Computed values

| crystal | symmetry | system | functional | remark | formation energy [eV/atom] | observed |
|---|---|---|---|---|---|---|
| V₂WGe₆ | #21 | - | PBE | - | -0.09 | - |
| BaSbO₂Cl | #63 | - | PBEsol | - | -2.21 | - |
| orthorhombic SiP | Cmc21 | - | MS2 | doubtful: it includes the strain energy of another functional's geometry | -0.15 | formation enthalpy = -62 kJ/mol (298 K, relative to white phosphorus) |
| Sc₂BiO₄Cl | #123 | - | MS2 | doubtful: it includes the strain energy of another functional's geometry | -2.53 | - |
| MgZn₂Cd₃O₆ | #8 | - | PBE | - | -1.39 | - |
| ordered Sn₀.₇₅Si₀.₂₅ | #122 | - | PET-OMAD-S (machine-learned potential) | - | 0.12 | - |
| hexagonal tungsten disilicide | #181 | - | SevenNet-0 (machine-learned potential) | - | -0.38 | WSi2 (I4/mmm): formation enthalpy = -91.8 kJ/mol |
| ordered Zr₀.₂₅Hf₀.₇₅O₂ | #65 | - | revPBE | doubtful: it includes the strain energy of another functional's geometry | -3.34 | - |
| InGa₅Al₂P₆Sb₂ | #6 | - | AM05 | - | -0.26 | - |
| ordered Ba₁.₅Sr₀.₅S₃ | #44 | - | PBEsol+D3(BJ) | - | -2.01 | - |
| dimolybdenum nitride (Mo₂N) | #166 | - | PBEsol | - | -0.40 | Mo2N (I41/amd): formation enthalpy = -69.61 kJ/mol, or -0.2405 eV/atom (powder, 298 K, combustion calorimetry) |
| InGaO₃ | #161 | - | LDA | doubtful: it includes the strain energy of another functional's geometry | -1.99 | - |
| tungsten disulphide (WS₂) | #194 | ultrathin sheet, 1 layer | PET-OMAD-S+D3(BJ) (machine-learned potential) | - | -0.86 | - |
| Cu₆In₃Al₂GaO₁₂ | #162 | - | BLYP | - | -1.46 | - |
| BaSr₃Zr₄O₁₂ | #6 | - | PBE | - | -3.31 | - |
| BaZn₂P₂ | #139 | - | PBEsol | - | -0.70 | - |
| ordered Pt₂Ge₀.₅Si₀.₅ | #12 | - | PET-OMAD-S (machine-learned potential) | - | -0.57 | - |
| RuNiGe₄ | #166 | - | PBE | doubtful: it includes the strain energy of another functional's geometry | -0.10 | - |
| alpha-beryllium bromide | - | - | PBEsol+D3 | - | -1.23 | formation enthalpy = -88.4 kcal/mol (298 K) |
| ordered MoSe₀.₇₅Te₁.₂₅ | #6 | - | PBE | doubtful: it includes the strain energy of another functional's geometry | -0.28 | - |
| Na₄Fe₃ZnAs₄ | #25 | - | PBEsol | doubtful: it includes the strain energy of another functional's geometry | -0.24 | - |
| W3Ta2MoB2P2 | Pm | - | TPSS | doubtful: it includes the strain energy of another functional's geometry | -0.37 | - |
| TaNbW₂Se₈ | #25 | - | r2SCAN+rVV10 | doubtful: it includes the strain energy of another functional's geometry | -0.76 | - |
| SbAsP₂ | #1 | - | r2SCAN+D3(BJ) | doubtful: it includes the strain energy of another functional's geometry | 0.11 | - |
| GeCSi10 | Cm | - | PET-OMat-S (machine-learned potential) | - | 0.13 | - |
| WGeSn | #12 | - | r2SCAN | doubtful: it includes the strain energy of another functional's geometry | 0.34 | - |
| Zn₄HfSnO₈ | #216 | - | r2SCAN | doubtful: it includes the strain energy of another functional's geometry | -2.05 | - |
| YSc6AlN8 | Fm-3m | - | PBEsol | doubtful: it includes the strain energy of another functional's geometry | -2.18 | - |
| Mg₆Zn₂Te₇Se | #44 | - | optB88-vdW | doubtful: it includes the strain energy of another functional's geometry | -0.70 | - |
| ordered GeS₀.₅Se₀.₅ | #11 | ultrathin sheet, 1 layer | r2SCAN+rVV10 | doubtful: it includes the strain energy of another functional's geometry | -0.13 | - |
| RuCo₂IrSi₈ | #65 | - | PW91 | doubtful: it includes the strain energy of another functional's geometry | -0.37 | - |
| ordered Hf₀.₅Ti₀.₅Si₂ | #22 | - | PBEsol | - | -0.62 | - |